PBEsol run on Ag₃CuPd₂Sn₂ intermetallic in Amm2 finished: ΔE_f = -0.18 eV per atom
rSCAN run on LaOF in P4/nmm (remark: doubtful: it includes the strain energy of another functional's geometry) finished: ΔE_f = -4.04 eV per atom [experimental value: LaOF (R-3m): formation enthalpy = -1211 kJ/mol, or -4.184 eV/atom (powder, 298 K, oxide melt drop solution calorimetry)]
PBE run on Ge₃Zr₂HfO₉ in P3̄m1 finished: ΔE_f = -2.23 eV per atom
PET-OMat-S (machine-learned potential) run on manganese niobium antimonide MnNbSb₂ in P3̄m1 finished: ΔE_f = -0.04 eV per atom
MACE-MPA-0 (machine-learned potential) run on ScYLu2O6 in R32 finished: ΔE_f = -3.57 eV per atom
MACE-MPA-0 (machine-learned potential) run on AuPdGa₂ intermetallic in Fm3̄m finished: ΔE_f = -0.29 eV per atom
PBEsol run on C15 W₂Hf finished: ΔE_f = -0.16 eV per atom
rSCAN run on RePtS₂Se₂ in P3m1 (remark: doubtful: it includes the strain energy of another functional's geometry) finished: ΔE_f = -0.03 eV per atom
LAK run on tantalum niobium telluride TaNbTe₈ in P422 finished: ΔE_f = -0.23 eV per atom
PBE run on cubic yttrium sesquioxide (remark: doubtful: it includes the strain energy of another functional's geometry) finished: ΔE_f = -3.60 eV per atom [experimental value: formation enthalpy = -440 kcal/mol (298 K)]
PW91 run on In₅NSb₄ in R3m finished: ΔE_f = 0.08 eV per atom
PBE+U run on cadmium cobalt manganese oxide CdCoMn₄O₈ in F4̄3m finished: ΔE_f = -1.78 eV per atom
r²SCAN run on cesium copper selenide CsCu₄Se₃ in P4/mmm (remark: doubtful: it includes the strain energy of another functional's geometry) finished: ΔE_f = -0.44 eV per atom
PBE run on TaWCSi in R3m finished: ΔE_f = -0.14 eV per atom
PBEsol run on titanium tin oxide TiSn₃O₈ in Immm (remark: doubtful: it includes the strain energy of another functional's geometry) finished: ΔE_f = -2.06 eV per atom
PET-OMAD-S (machine-learned potential) run on AlBNSb in R3m finished: ΔE_f = -0.28 eV per atom
SevenNet-l3i5 (machine-learned potential) run on magnesium monosulfide in P6₃mc finished: ΔE_f = -1.42 eV per atom [experimental value: MgS (Fm-3m): formation enthalpy = -334 kJ/mol, or -1.73 eV/atom (293 K)]
LDA run on Ge₄S₂SeTe in Pm (remark: doubtful: it includes the strain energy of another functional's geometry) finished: ΔE_f = -0.21 eV per atom
rSCAN run on Pb5GeS4Se2 in C2/m (remark: doubtful: it includes the strain energy of another functional's geometry) finished: ΔE_f = -0.55 eV per atom
AM05 run on SnZnS2 in R-3m (remark: doubtful: it includes the strain energy of another functional's geometry) finished: ΔE_f = -0.44 eV per atom
SevenNet-0+D3(BJ) (machine-learned potential) run on Zr₂SiGeO₈ in Imm2 finished: ΔE_f = -2.70 eV per atom
PET-OMat-S+D3(BJ) (machine-learned potential) run on YScInN3 in Imm2 finished: ΔE_f = -1.28 eV per atom
PBE+D3(BJ) run on WTaSSe₃ in P3m1 finished: ΔE_f = -0.74 eV per atom
PBE+D3(BJ) run on W2Se3Te in P3m1 finished: ΔE_f = -0.42 eV per atom